Calculated properties

PBEsol run on Y₂Ge₃Si₂ [C2/m] (remark: without LO-TO splitting) finished: ω_max(Γ) = 384 cm-1
SevenNet-l3i5 (machine-learned potential) run on MgAl₂SiO₆ [R3] finished: elastic stiffness constant C44 = 116.3 GPa, Hill-averaged Poisson ratio = 0.250, longitudinal sound speed in the polycrystalline material = 10.08 km s⁻¹, polycrystalline shear wave velocity = 5.820 km s⁻¹, Debye characteristic temperature from elastic data = 929.4 K
AM05 run on MgZr₄N₅ (magnesium zirconium nitride) [Immm], (001) biaxial strain, ε = +1.5% finished: density of states N(E) averaged over approximately EF ± 0.2 eV = 0.256 states/eV per atom
PBEsol run on Ga₃Al₃N₄P₂ [P3m1], -1.5% strain applied along the [112̄0] axis finished: density of states N(E) averaged over approximately EF ± 0.4 eV = 0.085 states/eV per atom, E_strain = 1.951 meV/atom, uniaxial stress σ (positive in tension) = -2.749 GPa
HSE06 run on Fe2Ni9Sn [P4/mmm] finished: calculated VBM–CBM gap = 0.00 eV
LDA run on LiNaBi₂Te₄ (lithium sodium bismuth telluride) [Imma], ordered, space group Imma, 62% unlike pairs (remark: doubtful: it includes the strain energy of another functional's geometry) finished: E_form = -0.46 eV/atom
r2SCAN run on H₂V₂O₅ [C2/m], (001) biaxial strain, ε = +1.2% finished: magnetization M = 0.22 μB per atom
PBEsol run on Cd₂Al intermetallic [Immm] finished: cell volume per atom = 19.9 Å^3/atom
GW (G₀W₀@r2SCAN) run on Rb2KAg3Sb2 [R-3m], +2% biaxial strain in the (10-10) plane, other dimensions held finished: calculated minimum direct band gap = 2.039 eV
TPSSh run on Zn₈SeTe₇ [Pmm2], shear strain of +1.2% between the [100] and [001] directions finished: calculated minimum direct band gap = 1.773 eV, median energy of optical transitions = 5.233 eV
PBEsol run on SrPdH6 [R-3m] finished: reciprocal of the direction-averaged inverse hole effective mass = 0.376 m₀, polycrystalline shear modulus in the Voigt-Reuss-Hill approximation = 25.39 GPa, isotropic Young's modulus in the Voigt–Reuss–Hill (VRH) scheme = 62.32 GPa, elastic stiffness constant C11 = 76.67 GPa, elastic stiffness constant C12 = 18.64 GPa
MACE-MPA-0 (machine-learned potential) run on CoMo₂Ni₃GeSi₅ [P4mm] (remark: without LO-TO splitting) finished: ω_max(Γ) = 345 cm-1
HSE06 run on C15 HfW₂ finished: density of states N(E) averaged over approximately EF ± 0.2 eV = 0.270 states/eV per atom
r2SCAN+SOC run on IrRh₆Cd intermetallic [P4/mmm], with the lattice vectors of IrRh₆Zn (remark: doubtful: the average over energy may be far from the value at the Fermi level itself, and can even change the other way) finished: density of states N(E) averaged over approximately EF ± 0.2 eV = 0.953 states/eV per atom
r2SCAN run on Li3N [P6/mmm] finished: cell parameter a = 3.610 Å, lattice parameter c = 3.856 Å, mass density = 1.329 g/cm³, mean distance to the closest neighbouring atom = 2.006 Å, shortest Li nearest-neighbour distance = 1.928 Å, d_max from Li to its first coordination shell = 2.084 Å [experiment: a = 3.658, c = 3.882 Å (hexagonal), density = 1.27 g/cm³]
r2SCAN+D3(BJ) run on Sr2TeCl2 [P-3m1] (remark: doubtful) finished: reciprocal of the direction-averaged inverse hole effective mass = 0.830 m₀
r2SCAN run on InBPSb [P3m1], -1.2% strain applied along the [11̄00] axis finished: cell parameter a = 3.871 Å, lattice parameter c = 6.636 Å, mass density = 5.328 g/cm³, mean distance to the closest neighbouring atom = 2.201 Å, shortest Sb nearest-neighbour distance = 2.359 Å, d_max from Sb to its first coordination shell = 2.377 Å
SevenNet-l3i5+D3(BJ) (machine-learned potential) run on C4H12Br4FeP [F-43m], +2% biaxial strain in the (001) plane finished: E_strain = 0.509 meV/atom, half-trace of the in-plane stress tensor (compression negative) = 0.273 GPa
r2SCAN run on SrIr₂In₉ intermetallic [P6/mmm], (112̄0) biaxial strain, ε = -1.2% finished: calculated VBM–CBM gap = 0.00 eV
HSE06 run on Al₃Ga₄P₆As [R3m] finished: calculated VBM–CBM gap = 1.81 eV
OFR2 run on Ge₂Si₂C [Imm2], under an applied pressure of 8 GPa finished: density of states N(E) averaged over approximately EF ± 0.2 eV = 0.086 states/eV per atom
PET-OMat-S (machine-learned potential) run on Fe₁₀Ga₅Si (iron gallium silicide) [Immm] (remark: doubtful: it relaxed to a cell whose proportions differ from the given one's by over 8%) finished: E_form = -0.12 eV/atom
r2SCAN run on Zn₂STe [R3m] finished: calculated VBM–CBM gap = 0.80 eV [experiment: ZnS0.5Te0.5 (alloy): band gap = 2.36 eV]
HSE06 run on Ba2PdS [Fd-3m] finished: E_form = -1.39 eV/atom
MS-PBEl run on orthorhombic LaTiO3 [Pnma] finished: calculated VBM–CBM gap = 0.00 eV [experiment: band gap = 0.2 eV (300 K, optical conductivity)]
HSE06 run on CaZnSiGeN₄ [I4̄], (001) biaxial strain, ε = +2% finished: calculated VBM–CBM gap = 3.48 eV
HSE06 run on indium germanate [Fd3̄m] finished: calculated VBM–CBM gap = 3.07 eV [experiment: In2Ge2O7 (C2/m): band gap = 4.43 eV]
PBEsol+SOC run on Pt₃Ni intermetallic [P6₃/mmc], under an applied pressure of 8 GPa finished: density of states N(E) averaged over approximately EF ± 0.2 eV = 1.627 states/eV per atom, maximum atom-resolved spin moment = 0.469 μ_B, maximum absolute site-resolved orbital moment m_orb = 0.042 μ_B
BEEF-vdW run on MgPbSnTe₃ (magnesium lead tin telluride) [P3m1] finished: E_form = -0.49 eV/atom
rev-vdW-DF2 run on In₅BiTe₉ (indium bismuth telluride) [Cm] finished: E_form = -0.24 eV/atom
r2SCAN run on Nb₂IrGe₂ (niobium iridium germanide) [P4/mbm] finished: density of states N(E) averaged over approximately EF ± 0.2 eV = 0.773 states/eV per atom
r2SCAN run on RuRhCo₆ intermetallic [Pmm2] finished: density of states N(E) averaged over approximately EF ± 0.2 eV = 0.949 states/eV per atom, spin polarization ratio near the Fermi energy = -33.00 %, maximum atom-resolved spin moment = 1.894 μ_B